Calculated properties

With HSE06@PBE, we obtain for CdMgS2 in R3m ((0001) in-plane biaxial strain of +1.5%) a calculated energy band gap of 2.73 eV.

With r2SCAN, we obtain for vysotskite (PdS) in P42/m a calculated energy band gap of 0.15 eV. Experimentally, PdS (P42/m) has a band gap of 1.6 eV (approximate, n-type).

Calculations on GeSi2O6 in C222 with mBJ yield a calculated energy band gap of 7.30 eV.

Calculations on ScB3O6 in C2 with LAK yield a calculated energy band gap of 4.93 eV.

With GW (G₀W₀@PBE), we obtain for rock-salt CsI a calculated energy band gap of 6.24 eV. As measured, CsI (Pm-3m) has a band gap of 6.2 eV.

With WC, we obtain for CdZn5Se3Te3 in P3m1 (remark: doubtful: the gap is so narrow that the bands may be crossed or inverted) a calculated energy band gap of 0.04 eV.

With GW (G₀W₀@PBE), we obtain for AlSb in F-43m (at 3 GPa) a calculated energy band gap of 1.60 eV. Experimentally, AlSb (F-43m) at ambient pressure has a band gap of 1.65 eV (300 K).

Calculations on WMoSe3Te in P3m1 (uniaxial [1-100] strain of -3%) with HSE06@PBE yield a calculated energy band gap of 1.10 eV.

With PBE0, we obtain for PbTiO3 in P4mm a calculated energy band gap of 3.71 eV.

Calculations on Y2SiGeO7 in Cm (uniaxial [010] strain of -1%) with GLLB-SC yield a calculated energy band gap of 8.05 eV.

Calculations on an ultrathin sheet of Pb2SSe with PBE0@PBE yield a calculated energy band gap of 2.32 eV.

Calculations on Al4GeSiS10 in Pmn21 with LDA yield a calculated energy band gap of 1.72 eV.

Calculations on Mg3GeO4 in Cm ((010) in-plane biaxial strain of +3%) with mBJ yield a calculated energy band gap of 2.92 eV.

Calculations on Ga5AlAs6 in Cm ((001) in-plane biaxial strain of -0.75%) with HSE06@PBE yield a calculated energy band gap of 1.13 eV.

Calculations on WMo3SSe7 in P3m1 with HSE03 yield a calculated energy band gap of 0.98 eV.

Calculations on CuBiTe2 in R3m (at a pressure of 2 GPa) with PBE yield a calculated energy band gap of 0.00 eV.

With PBE, we obtain for MgMnSeTe in Pm (uniaxial [001] strain of -1%) a calculated energy band gap of 0.00 eV.

With GW (G₀W₀@PBE), we obtain for SnSiO4 in Cmmm (+1.5% biaxial strain in the (001) plane) a calculated energy band gap of 3.35 eV.

Calculations on TiMoRu2Si2 in Pmc21 with PBEsol yield a calculated energy band gap of 0.00 eV.

With SCAN, we obtain for Fe3GaB in Pm-3m (spins ferromagnetic) a calculated energy band gap of 0.00 eV.

With HSE06@PBE, we obtain for In2GaAlO6 in Cm (-3% biaxial strain in the (001) plane) a calculated energy band gap of 3.35 eV.

Calculations on Ru2CoCu in Pmmm ((001) in-plane biaxial strain of -3%) with PBEsol (remark: doubtful) yield a calculated energy band gap of 0.00 eV.

Calculations on Rb2Ag2SiGeO6 in C2 with r2SCAN yield a calculated energy band gap of 1.90 eV.

With PBEsol0, we obtain for cubic GeTe in Fm-3m (remark: doubtful) a calculated energy band gap of 1.03 eV. Measurements on GeTe (distorted rock salt, R3m) find a band gap of 0.6 eV.

With LDA, we obtain for CaZn3O4 in I-42m (uniaxial strain ∥ [100]: +1%, transverse dimensions constant) a calculated energy band gap of 1.71 eV.

With SCAN, we obtain for IrCo3 in P-6m2 a calculated energy band gap of 0.00 eV.

With HSE06@PBE, we obtain for HfZrO4 in Pc ((001) in-plane biaxial strain of +3%) a calculated energy band gap of 5.54 eV.

With HSE06@PBE, we obtain for Mg5ZnO6 in Cmmm a calculated energy band gap of 4.53 eV.

With HSE06, we obtain for Ga4PAs3 in Amm2 a calculated energy band gap of 1.48 eV. When Ga4PAs3 (alloy, F-43m) is measured, the band gap is 1.72 eV (film, photoluminescence).

Calculations on Sc2V2PtCu in P4/mmm (at a pressure of 8 GPa) with PBEsol yield a calculated energy band gap of 0.00 eV.

Calculations on CuAu-ordered GaAlN2 in P-4m2 (+2% (001) biaxial strain, out-of-plane dimension fixed) with SCAN yield a calculated energy band gap of 3.02 eV.

With revPBE, we obtain for NaY3S3TeSe in P-6 a calculated energy band gap of 1.62 eV.